DFT results

r2SCAN gives monoclinic Al4 As3 Ga2 N1 P2 [Cm] a mean atomic volume of 20 Å³/atom. r2SCAN predicts that tetragonal I6 Li1 Na1 O16 [P-4] has a mean atomic volume of 16 Å³/atom. PBEsol gives LiInTe2 [P3m1] a mean atomic volume of 32 Å³/atom. SevenNet-0 (machine-learned potential) predicts that PdSe2 [Pa-3] has a mean atomic volume of 20 Å³/atom. When PdSe2 (Pbca) is measured, the volume is 21.20 Å³/atom (diffraction). PBEsol gives orthorhombic Ge1 O8 Si1 Sn2 [Pmmm] a mean atomic volume of 11 Å³/atom. PET-OMAD-S (machine-learned potential) gives Cd2SSe [Pmn21] a mean atomic volume of 26 Å³/atom. PBEsol predicts that tetragonal As1 Cs1 Fe2 Si1 [I4mm] has a mean atomic volume of 21 Å³/atom. PBE gives monoclinic Au3 Pd1 [C2/m] a mean atomic volume of 17 Å³/atom. PBE predicts that monoclinic S3 Se1 Ta3 [Cm] has a mean atomic volume of 18 Å³/atom. PBE predicts that Fe2CoNi [I-4m2] has a mean atomic volume of 11 Å³/atom. PBE+D3(BJ) predicts that rhombohedral In1 Sb1 Te3 [R3m] has a mean atomic volume of 31 Å³/atom. MS2 predicts that hexagonal Na3Sb [P6_3/mmc] has a mean atomic volume of 29 Å³/atom. Measurements on Na3Sb (P63/mmc) find a volume of 29.48 Å³/atom (diffraction).